Calculated properties

ordered Mg₀.₂Zn₀.₈S in R3m, phosphorus on the sulfur site (site 2 of 5), with 6.67% phosphorus / GGA-PBEsol / net spin moment of the cell: 1 μB / largest spin moment on one atom: 0.272 μB
bismuth oxysulfide in I4/mmm / GGA-PBEsol / formation energy: -1.01 eV/atom
Sc₂InN₃ in Immm / r²SCAN (remark: doubtful) / hole mass (harmonic mean over directions): 0.594 m_e
hafnium oxysulfide in P2₁3, fluorine on the oxygen site, sublattice concentration 1/8 / GGA-PBEsol / lattice constant a: 5.662 Å / mean distance from the doped site to its 3 nearest neighbours: 2.202 Å / change in volume per atom: 0.741 %
gallium(III) nitride, neutral missing gallium atom, 36-atom simulation cell, Ga-rich chemical potentials / GGA-PBE / formation energy: 6.96 eV
TiPdSi2 in P21/m, (010) surface, 5.3 Å film / GGA-PBE (remark: doubtful: it includes the strain energy of another functional's geometry) / surface energy: 1.33 J/m2
ordered Si₀.₇₅Ge₀.₂₅O₂ in C2 / GGA-PBEsol / volume: 14.8 Å³/atom
YSc₃Si₆N₈O₆ in Cm / MACE-MPA-0 (machine-learned potential) (remark: doubtful: the cell and its end members may not have kept one structure) / energy of mixing from Y2Si3N4O3 and Sc2Si3N4O3 in the P-421m structure: -4.956 meV/atom
MgZnSiO4 in Imma / r²SCAN / hole mass (harmonic mean over directions): 1.137 m_e
TiSSe in P3̄m1, 2D form, 1-layer-thick film / PBE+D3(BJ) / ionization potential: 6.15 eV
KLaTiO₄ in P4/nmm, (100) surface plane, thickness t = 5.7 Å / r²SCAN+rVV10 / theoretical band gap: 2.78 eV [lab value: bulk KLaTiO4 (P4/nmm): band gap 4.09 eV (powder)]
Pb3CdTe4 in R-3m, (11-20) surface, 4.5 Å film / GGA-PBEsol / surface energy: 0.22 J/m2
ordered InTe₀.₂₅S₀.₇₅ in Pm / GGA-PBE / lattice constant a: 5.085 Å / lattice constant b: 4.125 Å / lattice constant c: 10.93 Å / density: 4.949 g/cm³ / mean distance to the nearest neighbour: 2.595 Å / mean distance from Te to its 3 nearest neighbours: 2.861 Å
TiW in Cmmm / GGA-PBEsol / volume: 15.6 Å³/atom
bismuth(III) telluride in R3̄m, 2D form, 2-layer-thick film / PET-OMAD-S+D3(BJ) (machine-learned potential) / cleavage energy: 0.71 J/m2
cadmium germanium nitride in P3m1 / GGA-PBE (remark: doubtful: it includes the strain energy of another functional's geometry) / formation energy: 0.39 eV/atom